Calculated properties

[DFT (LDA)] 10H-ZnS (P63mc): calculated energy band gap = 1.98 eV [lab value: ZnS (β (cubic)): band gap = 3.6 eV (direct)]
[GW (G₀W₀@PBE)] Hf1 O8 Zr3 (P-42m, #111): calculated energy band gap = 5.70 eV
[PBE+D3] wurtzite cadmium sulphide (P63mc, #186), +6.75% shear strain between [0001] and [1-100]: calculated energy band gap = 1.01 eV [lab value: unstrained CdS (wurtzite, P63mc): band gap = 2.5 eV (bulk)]
[GW (G₀W₀@PBE)] Al1 As4 In3 (P-43m, #215), +4.5% shear strain between [110] and [001] (remark: doubtful: the step to a band edge, which was taken from another method's bands, may not hold here): calculated energy band gap = 0.00 eV
[PBE+D4] Au1 S1 Sb1 Se1 (R3m, #160): calculated energy band gap = 0.00 eV
[DFT (r2SCAN)] Re1 W3 (Immm, #71), -0.8% uniaxial strain along [010]: calculated energy band gap = 0.00 eV [lab value: unstrained Re1 W3 (A15, Pm-3n): band gap = 0 eV (a metal, no gap)]
[GW (G₀W₀@PBE)] wurtzite GaN (P63mc), +1.5% biaxial strain in the (11-20) plane: calculated energy band gap = 2.43 eV [lab value: unstrained GaN (wurtzite, P63mc): band gap = 3.5 eV]
[HSE06@PBE] C6 Ge1 Si5 (P31m, #157): calculated energy band gap = 3.28 eV
[DFT (PBEsol)] Cu1 In1 O1 (Cmme, #67), at 1.5 GPa: calculated energy band gap = 0.00 eV
[DFT (LDA)] Ge2 Hf1 Ti1 (P21/m, #11): calculated energy band gap = 0.00 eV
[hybrid DFT (HSE06)] Cr2 K3 Na1 O8 (P-3m1, #164): calculated energy band gap = 4.24 eV
[DFT (PBEsol)] CeYCo6B4 (P6/mmm), -3% biaxial strain in the (0001) plane: calculated energy band gap = 0.00 eV
[DFT (PBEsol)] Al1 Au2 Sn1 (P-6m2, #187), -0.75% uniaxial strain along [0001]: calculated energy band gap = 0.00 eV
[HSE06@PBE] Ga1 In5 Te6, nanosheet: calculated energy band gap = 2.27 eV
[hybrid DFT (HSE06)] O6 Pb1 Sc2 Ti1 (R32, #155): calculated energy band gap = 2.55 eV
[hybrid DFT (HSE06)] O6 Pb1 Sr1 Ta2 (Fm-3m, #225): calculated energy band gap = 0.00 eV
[hybrid DFT (HSE06)] Fe2 Sb1 Te1 (P-6m2, #187), -0.8% uniaxial strain along [0001]: calculated energy band gap = 0.00 eV
[DFT (PBE)] C1 S1 W4 (I-4m2, #119): calculated energy band gap = 0.00 eV
[DFT (r2SCAN)] CdSiNSb (P3m1), +1.5% uniaxial strain along [1-100]: calculated energy band gap = 0.00 eV
[DFT (LDA)] α-LiFeO2-type lithium indium oxide, +2.4% biaxial strain in the (100) plane: calculated energy band gap = 1.75 eV [lab value: unstrained LiInO2 (tetragonal, I41/amd): band gap = 4.0 eV (powder, UV-vis diffuse reflectance)]
[BLYP] Bi1 Fe1 La1 O6 Sc1 (R3, #146): calculated energy band gap = 0.85 eV
[DFT (PBE)] Ag7 In1 O4 (C2/m, #12) (remark: doubtful: the gap is so narrow that the bands may be crossed or inverted): calculated energy band gap = 0.04 eV
[HSE06@PBE] tungstenite (tungsten disulphide) (P63/mmc, #194): calculated energy band gap = 1.45 eV [lab value: band gap = 1.35 eV (2H, single crystal, 300 K, indirect, optical absorption)]
[rSCAN] C2 Zr3 (P63/mmc, #194): calculated energy band gap = 0.00 eV